We ran rVV10 on Al₄Cu₃Ti (space group P4/mmm) (remark: doubtful: it includes the strain energy of another functional's geometry) and found that its enthalpy of formation is -0.22 eV atom⁻¹.
When full-Heusler Co₂TiSi is calculated with PBEsol, the lowest zone-center optical phonon frequency (negative if imaginary) is 225.2 cm⁻¹.
As measured, ZnO (P63mc) has a band gap of 3.35 eV (300 K). We ran r2SCAN+D3(BJ)-ATM on BCT-ZnO and found that its theoretical minimum direct band gap is 1.219 eV.
In the lab, Pd2CaGe2 (I4/mmm) shows an electron–phonon coupling constant of 0.51 (by McMillan's formula, inverted McMillan formula from Tc and the Debye temperature). When Pd₂CaGe₂ (space group I4/mmm) is calculated with PBEsol, the ρab (phonon-limited, 300 K) is 27.30 μΩ·cm, the c-axis ρe-ph at room temperature is 18.55 μΩ·cm, the λ is 0.567 and the electron mean free path at room temperature is 5.220 nm.
When LaAcK₂S₄ (space group P2/m) is calculated with r2SCAN (remark: doubtful), the average electron effective mass is 0.68 m₀.
When PbSnCaTe₃ (space group Imm2) is calculated with PBEsol (remark: doubtful: it relaxed to a cell whose proportions differ from the given one's by over 8%), the volume per atom is 32.2 A^3/atom.
When KBrCl2 (space group R-3m) is calculated with PBEsol, the average electron effective mass is 1.01 m₀.
We ran LDA on Ga₃Co₄Mn (space group R3̄m) and found that its net spin moment is 0.55 Bohr magnetons per atom.
When ordered CdS₀.₅Se₀.₂₅Te₀.₂₅ (space group Amm2) is calculated with r2SCAN+SOC, the volume per atom is 28.5 A^3/atom.
When SiGe₄C (space group P3m1) (under an applied pressure of 3 GPa) is calculated with PBEsol, the near-Fermi-level density of states (DOS, window half-width ≈ 0.2 eV) is 0.111 states/eV per atom.
We ran PBEsol on PbSi6C (space group P3m1) and found that its lowest zone-center optical phonon frequency (negative if imaginary) is 33.73 cm⁻¹.
We ran rVV10 on PbBaI (space group R3̄m) (ε_[112̄0] = +2%, uniaxial) and found that its lowest zone-center optical phonon frequency (negative if imaginary) is 38.05 cm⁻¹.
We ran PBEsol on TiHf₂SiC₄ (space group P3m1) and found that its average electron effective mass is 0.50 m₀.
We ran PET-OMat-S (machine-learned potential) on FeMn₂Ti₃ (space group P4/mmm) (+1.5% (001) biaxial strain) and found that its strain energy is 5.833 meV/atom and its mean in-plane stress σ∥ (positive = tensile) is 4.593 GPa.
We ran r2SCAN on TaW₃ (space group P4/mmm) (using the W₃Mo cell parameters) and found that its near-Fermi-level density of states (DOS, window half-width ≈ 0.2 eV) is 0.332 states/eV per atom and its mean Fermi speed is 8.155 10⁵ m/s.
When Ga₂AgNi₂ (space group P3̄m1) is calculated with r2SCAN, the volume per atom is 14.5 A^3/atom.
We ran r2SCAN+D3(BJ) on In₂AlAs₂Bi (space group Cm) and found that its volume per atom is 28.9 A^3/atom.
When Al₃BSb₃As (space group Amm2) is calculated with PBEsol, the volume per atom is 24.6 A^3/atom.
We ran rVV10 on Sn₃ZrSe₈ (space group R3̄m) and found that its volume per atom is 27.2 A^3/atom.
When Al₄TiAg₃ (space group P4/mmm) (using the Ag₃CoAl₄ cell parameters) is calculated with r2SCAN (remark: without LO-TO splitting), the highest-frequency Γ mode without LO–TO splitting is 354 cm⁻¹.
When Pt₈Mn (space group I4/mmm) is calculated with PBEsol, the volume per atom is 14.8 A^3/atom.
When SrGe₅Te₆ (space group C2/m) is calculated with PET-OMat-S (machine-learned potential) (remark: without LO-TO splitting), the highest-frequency Γ mode without LO–TO splitting is 156 cm⁻¹.
We ran SevenNet-l3i5 (machine-learned potential) on BiLaMg₂O₆ (space group R3̄) and found that its isotropic shear modulus μ (Hill approximation) is 59.48 GPa, its Hill-averaged Young's modulus is 152.4 GPa, its elastic tensor component C11 is 202.4 GPa, its elastic tensor component C12 is 84.10 GPa, its elastic tensor component C13 is 68.69 GPa and its elastic tensor component C33 is 198.4 GPa.
When InLaZn₂Si (space group I4mm) is calculated with HSE06, the near-Fermi-level density of states (DOS, window half-width ≈ 0.2 eV) is 0.269 states/eV per atom.